With G0W0 from r2SCAN, we obtain for cubic double perovskite barium zinc tungstate (r2SCAN-optimized structure) a computed direct gap E_g^dir of 4.85 eV.
As measured, BaZrO3 (Pm-3m) has a highest zone-centre phonon of 516 cm⁻¹ (cubic perovskite, single crystal, infrared reflectivity with Kramers-Kronig analysis). Calculations on cubic BZO in Pm-3m, #221 with revPBE (remark: without LO-TO splitting) yield a highest-frequency Γ mode without LO–TO splitting of 453 1/cm.
Experimentally, CaB6 (Pm-3m) has a volume of 10.17 Å³/atom (diffraction). Calculations on calcium hexaboride in Pm-3m, #221 with r2SCAN+D3 yield an average volume per atom of 10.0 Å3/atom.
Measurements on CaO (Fm-3m) find a bulk modulus of 114.7 GPa (cubic). With vdW-DF3-opt2, we obtain for calcia a bulk modulus B of 115 GPa.
Calculations on Ru2MnGe in Fm-3m with DFT (r2SCAN) (remark: in its own antiferromagnetic order) yield a magnetic moment of 0.00 μ_B/atom.
In experiments on CrF3 (R-3c), a = 4.98, c = 13.22 Å (trigonal). Calculations on chromium trifluoride in R-3c, #167 with r2SCAN0 yield a lattice parameter along the a axis of 4.987 Å and a lattice constant c of 13.176 Å.
Calculations on matlockite-type barium fluoride chloride in P4/nmm, #129 with revPBE yield a computed direct gap E_g^dir of 5.62 eV.
In the lab, Ag7AsS6 (P213) shows a volume of 20.52 Å³/atom (diffraction). Calculations on argyrodite-type Ag7AsS6 with DFT (PBE) yield an average volume per atom of 21.4 Å3/atom.
When Ba4Ag3Ge20 (Pm-3n) is measured, the volume is 23.59 Å³/atom (diffraction). Calculations on Ba4Ag3Ge20 in Pm-3n, #223 with vdW-DF3-opt2 yield an average volume per atom of 23.9 Å3/atom.
Experiment gives TlInTe2 (I4/mcm) a volume of 32.38 Å³/atom (diffraction). With vdW-DF2, we obtain for TlSe-type thallium indium ditelluride an average volume per atom of 38.9 Å3/atom.
Experiment gives FeI2 (P-3m1) a = 4.04, c = 6.74 Å (CdI2 type). Calculations on CdI2-type ferrous iodide with vdW-DF3-opt2 yield a lattice parameter along the a axis of 3.950 Å and a lattice constant c of 6.593 Å.
With r2SCANh, we obtain for Cs2AgF4 in Cmce, #64 a formation energy per atom of -2.33 eV atom⁻¹.
Experiment gives SnO2 (P42/mnm) a = 4.737, c = 3.186 Å (tetragonal). With rev-vdW-DF2, we obtain for rutile stannic oxide a lattice parameter along the a axis of 4.791 Å and a lattice constant c of 3.231 Å.
Experiment gives TaRh3 (Pm-3m) a volume of 14.38 Å³/atom (diffraction). Calculations on L12 TaRh3 in Pm-3m, #221 with revTPSS yield an average volume per atom of 14.2 Å3/atom.
Calculations on sulvanite Cu3VS4 in P-43m, #215 (r2SCAN-optimized structure) with CAM-B3LYP yield a computed direct gap E_g^dir of 5.10 eV.
Calculations on EuIrGe3 in I4mm with HSE06+D3 yield a shear modulus of a randomly oriented polycrystal of 51.3 GPa, a tensile modulus (isotropic) of 134 GPa, a Poisson's ratio of a randomly oriented polycrystal of 0.302, an elastic modulus C11 of 183 GPa, an elastic modulus C12 of 60.2 GPa and an elastic modulus C13 of 84.4 GPa.
Experimentally, KN3 (I4/mcm) has a volume of 16.62 Å³/atom (diffraction). Calculations on tetragonal KN3 in I4/mcm with r2SCANh yield an average volume per atom of 16.3 Å3/atom.
Experimentally, LiClO4 (Pnma) has a formation enthalpy of -381 kJ/mol (298.15 K, evaluated thermochemical table). With PET-OMATPES (a learned potential that was trained on r2SCAN), at its own relaxed structure and not DFT's, we obtain for lithium perchlorate in Pnma, #62 a formation energy per atom of -0.62 eV atom⁻¹.
In the lab, TlCl (Pm-3m) shows a volume of 29.68 Å³/atom (diffraction). Calculations on thallous chloride in Pm-3m, #221 with DFT-LDA yield an average volume per atom of 25.2 Å3/atom.
Calculations on tetragonal sodium tetrahydroborate in P42/nmc, #137 with SCAN (remark: in the model cell's axes, which needn't be the real crystal's) yield an elastic modulus C11 of 47.8 GPa, an elastic modulus C12 of 10.4 GPa, an elastic modulus C13 of 13.1 GPa, an elastic modulus C33 of 52.7 GPa, an elastic modulus C44 of 8.9 GPa and an elastic modulus C66 of 9.0 GPa.
In experiments on La3CuO2S3 (Pnma), a = 14.032, b = 3.934, c = 12.521 Å (diffraction, on the paper's own axes). With r2SCANh, we obtain for La3CuO2S3 in Pnma, #62 a lattice parameter along the a axis of 14.065 Å, a length of lattice vector b of 3.937 Å and a lattice constant c of 12.548 Å.
Calculations on Cr3Si-type triniobium aluminide with DFT (r2SCAN) yield an average volume per atom of 17.4 Å3/atom.
Experimentally, CsF (Fm-3m) has a = 6.01 Å (cF8). With DFT (PBEsol), we obtain for NaCl-type cesium fluoride a lattice parameter along the a axis of 5.956 Å.
In experiments on La10OSe14 (I41/acd), the volume is 26.70 Å³/atom (293 K, diffraction). Calculations on La10OSe14 in I41/acd with rev-vdW-DF2 yield an average volume per atom of 26.5 Å3/atom.